Simulation summary

crystal  symmetry  case  lab value  theory  result
rhombohedral ScGaZnO4  R3m  under biaxial strain of +0.75% in the (0001) plane  -  PBEsol  energy relative to the unstrained cell 1.134 meV/atom; mean in-plane stress, positive in tension 2.145 GPa
trigonal Mg2Zn2S3Te  P3m1  constrained to the Cd2Zn2S3Te lattice  -  r2SCAN  computed smallest direct gap 0.580 eV
tetragonal SiGe3O8  P-4  under biaxial strain of -2.4% in the (001) plane  -  HSE06  strain normal to the (001) plane 1.667 %
monoclinic Ru2PtCuAl2  C2  -  -  PBEsol  lowest optical phonon at the zone centre (negative if imaginary) 96.17 cm⁻¹; electron-phonon coupling constant λ 0.368; electrons' mean free path at 300 K 5.214 nm
trigonal HfTa2W3  P-3m1  constrained to the TiTa2W3 lattice  -  HSE06  density of states within about 0.2 eV of the Fermi level 0.833 states/eV per atom
PtBa  P63/mmc  -  volume = 30.01 Å³/atom (293 K, diffraction)  CHGNet 0.3.0 (machine-learned potential)  volume 31.6 Å³ per atom
tetragonal IrWO4  I41md  -  -  PBEsol  lowest optical phonon at the zone centre (negative if imaginary) 129.6 cm⁻¹
Sr2Cu2HfSe5  C2/m  -  -  PBEsol  bulk modulus 53 GPa
cubic SrCaSc4O8  F-43m  under biaxial strain of +1.5% in the (110) plane  -  HSE06  density 3.708 g/cm³; mean distance to the nearest neighbour 2.156 Å; shortest distance from Sr to its first shell of neighbours 2.313 Å; longest distance from Sr to its first shell of neighbours 2.324 Å; strain normal to the (110) plane -1.275 %
cubic Ta2NbPt  Fm-3m  -  -  PBEsol  elastic Debye temperature 307.0 K
tetragonal CrFe4  I4/mmm  -  -  PBEsol  elastic constant C13 180.2 GPa; elastic constant C33 311.0 GPa; elastic constant C44 138.9 GPa; largest spin moment on one atom 2.379 μB; Poisson's ratio (Hill average) 0.300; longitudinal speed of sound in a polycrystal 6.569 km/s
tetragonal CsK2AsO4  I-42m  at 5 GPa  -  r2SCAN  change in volume -10.38 %